| Formula | Space group | System | Method | Remark | Atomic volume [Å3/atom] | lab value |
|---|---|---|---|---|---|---|
| bct In | - | - | SCAN | - | 26 | volume = 25.49 Å³/atom (diffraction) |
| tetragonal CdZn2STe2 | I-4m2 | +1.5% uniaxial strain along [001] | MACE-MPA-0 (machine-learned potential) | - | 29 | - |
| tetragonal Co2CuAl | I4/mmm | - | HSE | doubtful: the cell isn't fully relaxed | 12 | - |
| Ta2Se | P4/nmm | +2% biaxial strain in the (001) plane | HSE06+D3(BJ) | - | 18 | unstrained Ta2Se (P4/nmm): volume = 18.67 Å³/atom (diffraction) |
| hexagonal Ba3NBi | P6_3/mmc | - | HSE | - | 34 | - |
| trigonal CaAlSnH | P3m1 | - | PBEsol+D3(BJ) | - | 19 | - |
| tetragonal Pd2Ni | I4/mmm | +3% uniaxial strain along [001] | SevenNet-l3i5 (machine-learned potential) | doubtful: it relaxed to a cell whose proportions differ from the given one's by over 8% | 14 | - |
| face-centered cubic Ti | - | - | DFT-LDA | - | 16 | Ti (P63/mmc): volume = 17.64 Å³/atom (diffraction) |
| CaMg3Au4 | P4/mmm | - | BEEF-vdW | - | 20 | - |
| monoclinic CdAlSiN3 | P2_1 | -3% biaxial strain in the (100) plane | SevenNet-0 (machine-learned potential) | - | 11 | - |
| orthorhombic SnPbGe2 | Pmc2_1 | - | r2SCAN+rVV10 | - | 30 | - |
| trigonal In2GaN3 | P-3m1 | at 15 GPa | PET-MAD-S 1.6 (machine-learned potential) | - | 11 | - |
| rhombohedral AlTe | R-3m | - | rev-vdW-DF2 | - | 31 | - |
| Na2AgAuF8 | Fmmm | - | MS0 | - | 14 | - |
| Mn3Te4 | R-3m | - | r2SCAN+rVV10 | - | 26 | - |
| kesterite Ag2ZnSnTe4 | - | +2.25% biaxial strain in the (001) plane | DFT-LDA | - | 31 | - |
| hexagonal Cu3Si | P6_3/mmc | - | WC | - | 12 | - |
| Ca3AgSn2 | P4/mmm | - | r2SCAN+SOC | - | 27 | - |
| monoclinic K2Li4LaAcAs4 | C2/m | +0.5% biaxial strain in the (001) plane | r²SCAN | - | 26 | - |
| tetragonal Cu8Ag | I4/mmm | - | GGA-PBEsol | - | 12 | - |
| tetragonal Si5C | I-4m2 | at 5 GPa | GFN1-xTB (tight binding) | - | 17 | - |
| rhombohedral Ca3AtI5 | R3 | - | rVV10 | - | 41 | - |
| K2ThI5Br | Cm | - | HSE06+D3(BJ) | - | 44 | - |
| orthorhombic Nb3CuAu2Zn6 | Cmmm | -1.2% uniaxial strain along [010] | HISS+SOC | - | 15 | - |
| trigonal CoIr2 | P-3m1 | - | GGA-PBEsol | - | 13 | - |
| orthorhombic CoAu2CuSn2 | Immm | - | r²SCAN | not the ground state; doubtful | 18 | - |
| orthorhombic PbSiC | Imm2 | - | r²SCAN | - | 19 | - |
| rhombohedral LaScIn2O6 | R-3 | -0.8% uniaxial strain along [11-20] | r2SCAN+rVV10 | - | 15 | - |
| trigonal Al3NPAs | P3m1 | - | HSE | - | 18 | - |
| tetragonal Ti3Pd5 | P4/mmm | - | PET-MAD-S 1.6 (machine-learned potential) | - | 15 | - |
| tetragonal ScZrTi2Sb2 | I4mm | - | GGA-PBEsol | - | 20 | - |
| trigonal ZrHfNbN3 | P3m1 | -2.25% biaxial strain in the (0001) plane | rev-vdW-DF2 | - | 11 | - |